First-principles data

AlBNAs in No. 160, +2.4% equibiaxial strain in (10-10)
functional: PBEsol+D3
volume: 12.7 Å^3/atom

C in No. 227, -2% equibiaxial strain in (001)
functional: GFN1-xTB (tight binding)
volume: 5.4 Å^3/atom
experimental value: unstrained C (Fd-3m): volume = 5.67 Å³/atom (323 K, diffraction)

LiCu2P2 in No. 139
functional: MACE-MPA-0 (machine-learned potential)
volume: 14.6 Å^3/atom
experimental value: volume = 14.43 Å³/atom (diffraction)

hexagonal close-packed Y, -1.5% equibiaxial strain in (11-20)
functional: MACE-MPA-0 (machine-learned potential)
volume: 31.8 Å^3/atom
experimental value: unstrained Y (P63/mmc): volume = 33.01 Å³/atom (diffraction)

Cs2HgO2 in No. 139
functional: GGA-PBEsol
volume: 27.5 Å^3/atom
experimental value: volume = 27.46 Å³/atom (diffraction)

TiFe in Pm-3m
functional: GGA-PBEsol
volume: 12.4 Å^3/atom
experimental value: volume = 13.18 Å³/atom (diffraction)

ringwoodite (Mg2SiO4), pressure: 7.5 GPa
functional: vdW-DF-C09
volume: 9.2 Å^3/atom
experimental value: Mg2SiO4 (Fd-3m) at ambient pressure: volume = 9.36 Å³/atom (diffraction)

zinc-blende CdTe in No. 216, pressure: 1 GPa
functional: GGA-PBE
volume: 35.0 Å^3/atom
experimental value: CdTe (F-43m) at ambient pressure: volume = 34.01 Å³/atom (diffraction)